First-principles data

compound & symmetry & case & method & remark & result & observed \\
\hline
N1 O1 Zr3 & R$\bar{3}$ & (10$\bar{1}$1)-oriented surface & DFT-r2SCAN & - & surface energy σ 1.9 J/m2 & - \\
As1 Cd2 I1 & P$\bar{4}$m2 & - & r2SCAN+rVV10 with independent particles and HSE06's gap, where absorption reaches 1 per μm & - & absorption onset (α = 1 μm⁻¹) 1.47 eV & - \\
KBaTiTaO6 & R3m & - & DFT-r2SCAN & - & net spin moment 0.0 μ_B/atom & - \\
TiBr2 & P63/mmc & no spin & HSE06+D3 & - & calculated VBM–CBM gap 1.0 eV & - \\
As6 Ge6 Mo3 S14 Se2 Te6 W8 & P3 & - & r2SCAN+rVV10 & - & calculated VBM–CBM gap 0.5 eV & - \\
C1 Hf1 P1 Ta1 & P6$_3$mc & - & DFT-r2SCAN & - & shear modulus of elasticity 152 GPa; modulus of elasticity 372 GPa & - \\
As3 Ga1 O12 Ti1 Tl2 & Cc & - & DFT-HSE06 & - & calculated VBM–CBM gap 2.8 eV & - \\
Fe5 Ge5 Li3 Ta3 W2 & C2 & - & Boltzmann transport with scattering in proportion to the density of states (r2SCAN's bands fitted to HSE06's, with spin-orbit coupling) & - & Seebeck coefficient α with DOS-proportional scattering at an n-type doping level of 10²¹ cm⁻³ and 600 K 22 μV K⁻¹; p-type Seebeck coefficient S (p = 10²¹ cm⁻³, T = 600 K, τ⁻¹ ∝ DOS) 91 μV K⁻¹ & - \\
I1 In1 Mg1 Te1 & R3m & - & r2SCAN+rVV10 & - & crystal density 4.46 g/cm^3; signed distance to the hull of all other phases (positive above) 124 meV per atom; cohesive energy per atom 2.79 eV/atom & - \\
Cu2 Hg1 Si1 Te4 & I$\bar{4}$2m & temperature: 300 & r2SCAN+rVV10 & - & κ$_L$ along c at 300 K (r2SCAN-BTE) 2.13 W/(m K) & - \\
AlIrTeO6 & P42nm & (211) surface & DFT-r2SCAN & may be polar & surface energy σ 1.4 J/m2 & - \\
Hf27N26 & Fm-3m & - & DFT-r2SCAN & - & shear modulus of elasticity 163 GPa; modulus of elasticity 408 GPa & - \\
NaMgBrCl2 & Pnma & - & DFT-r2SCAN & - & net spin moment 0.0 μ_B/atom & - \\
β-mercury sulfide & - & - & r2SCAN+rVV10 & - & volume 26 A^3/atom & volume = 25.05 Å³/atom (diffraction) \\
B8 aluminum phosphide & - & - & DFT-r2SCAN & - & net spin moment 0.0 μ_B/atom & - \\
Pb4Cu2Se5 & P-3m1 & - & DFT-r2SCAN & - & formation enthalpy -0.5 eV/atom & - \\